When GaHfSbO₆ (P-31c) is calculated with r2SCAN+rVV10, the mean atomic volume is 11.2 Å^3/atom.
We ran r²SCAN on strontium lanthanum silicide (Sr₂LaSi) (P4₂/n) and found that its mean atomic volume is 36.3 Å^3/atom.
We ran r²SCAN on yttrium ruthenium oxide (Y₂RuO₆) (P2/c) and found that its mean atomic volume is 12.3 Å^3/atom.
We ran r2SCAN+rVV10 on chromium iridium selenide (Cr₂IrSe₅) (C2/c) and found that its mean atomic volume is 18.5 Å^3/atom.
When Sc₂FeRh₄AlB₂ (P4/mbm) is calculated with r²SCAN, the mean atomic volume is 12.6 Å^3/atom.
When the Ti-Ta-Cr compound TiTaCr (Cmmm) is calculated with r²SCAN, the mean atomic volume is 16.2 Å^3/atom.
We ran r²SCAN on Sr2RuO6I (P4/nmm) and found that its mean atomic volume is 15.9 Å^3/atom.
We ran r²SCAN on LaScHfO5 (P21) and found that its mean atomic volume is 13.8 Å^3/atom.
When the Ir-In compound IrIn₂ (Fm-3m) is calculated with r²SCAN, the mean atomic volume is 21.4 Å^3/atom.
When KCo2Te2 (Cmcm) is calculated with r²SCAN, the mean atomic volume is 25.3 Å^3/atom.
We ran optB86b-vdW on potassium copper telluride (K₁₃Cu₁₅Te₁₄) (P3) and found that its mean atomic volume is 28.3 Å^3/atom.
We ran r²SCAN on Ba3RuP3 (P1) and found that its mean atomic volume is 27.9 Å^3/atom.
We ran r²SCAN on strontium tin tungsten oxide (Sr₂SnWO₆) (P2₁) and found that its mean atomic volume is 15.4 Å^3/atom.
We ran r²SCAN on Li₅Cu₁₄Au₄As₂Cl₃ (P4/mmm) and found that its mean atomic volume is 14.5 Å^3/atom.
When cesium potassium manganese hydride (Cs₂KMnH₆) (I4/mmm) is calculated with r²SCAN, the mean atomic volume is 18.3 Å^3/atom.
When barium strontium iridium oxide (Ba₂SrIrO₆) (C2/m) is calculated with r²SCAN, the mean atomic volume is 15.7 Å^3/atom. Measurements on Ba2SrIrO6 (R-3m) find a volume of 15.63 Å³/atom (298 K, diffraction).